Simulation summary

Task: estimate the HSE06+D3(BJ) result for tetragonal zirconium monotelluride (P4/nmm) (-2.4% isotropic strain within the (001) plane).
Answer: volume 21.9 Å³ per atom
In experiments on unstrained ZrTe (P-6m2), the volume is 23.68 Å³/atom (diffraction).

Task: estimate the PET-MAD-S 1.6 (machine-learned potential) result for monoclinic Al6Zn3ZrHf2 (C2/m).
Answer: energy of formation -0.44 eV per atom

Task: estimate the PET-OMAD-S (machine-learned potential) result for hexagonal ZrHfCSe (P-6m2).
Answer: shear modulus (Hill average) 106.1 GPa, Young's modulus (Hill average) 259.4 GPa, elastic constant C11 267.8 GPa, elastic constant C12 83.95 GPa, elastic constant C13 99.97 GPa and elastic constant C33 300.8 GPa

Task: estimate the HSEsol result for rhombohedral HfAs (R3m).
Answer: volume 19.3 Å³ per atom

Task: estimate the r²SCAN result for ZrTaZn4 (F-43m).
Answer: energy of formation -0.21 eV per atom

Q: What does r²SCAN give for monoclinic Al3V2 (C2/m) (under uniaxial strain of +1% in the [001] direction)?
A: The volume is 14.4 Å³ per atom.

Task: estimate the HSE result for monoclinic BeCsBrCl2 (Cc) (under uniaxial strain of +1.2% in the [100] direction).
Answer: calculated band gap 6.38 eV

Task: estimate the HSE result for tetragonal PdV (P4/mmm).
Answer: volume 13.7 Å³ per atom

Q: What does PET-MAD-S 1.6 (machine-learned potential) give for orthorhombic HgMg3S3Te (Pmm2) (remark: without LO-TO splitting)?
A: The top optical phonon is 358 cm⁻¹.

Q: What does r²SCAN give for MgSc2GeO6 (R-3)?
A: The energy of formation is -3.01 eV per atom.

Q: What does TPSS give for tetragonal carbon dioxide (P42/mnm) (pressure: 2 GPa)?
A: The calculated band gap is 7.13 eV.

Task: estimate the MACE-MPA-0 (machine-learned potential) result for orthorhombic Zn3Rh6NbHf2 (Immm) (under uniaxial strain of -0.75% in the [010] direction).
Answer: lowest optical phonon at the zone centre (negative if imaginary) 60.60 cm⁻¹